[r2SCAN+D3] rhombohedral TiF3: magnetic moment = 0.25 μB per atom
[HSE06] GaAs, using the r²SCAN-relaxed structure: computed least direct gap = 1.36 eV; vs experiment: band gap = 1.4 eV (300 K)
[OFR2] chalcopyrite CdGeP2 (space group I-42d): computed least direct gap = 0.97 eV; vs experiment: band gap = 1.8 eV
[BEEF-vdW] USi2 (space group I41/amd): lattice constant a = 3.928 Å, lattice constant c = 14.202 Å; vs experiment: a = 3.98 Å (X-ray diffraction)
[PBEsol] chalcopyrite AgAlSe2: volume = 24.1 Å³ per atom; vs experiment: volume = 23.83 Å³/atom (diffraction)
[revTPSS] C15 CaAl2 (space group No. 227): formation energy = -0.31 eV per atom; vs experiment: formation enthalpy = -100 kJ/mol
[revTPSS] CsCl-type PdIn: formation energy = -0.57 eV per atom; vs experiment: formation enthalpy = -122.8 kJ/mol (powder, 320 K, liquid-tin solution calorimetry)
[PBEsol] Ag8SiS6 (space group Pna21) (remark: it relaxed far from the starting structure): lattice constant a = 14.826 Å, lattice constant b = 7.333 Å, lattice constant c = 10.417 Å; vs experiment: a = 15.058, b = 7.436, c = 10.541 Å (298 K, powder XRD, on the paper's own axes)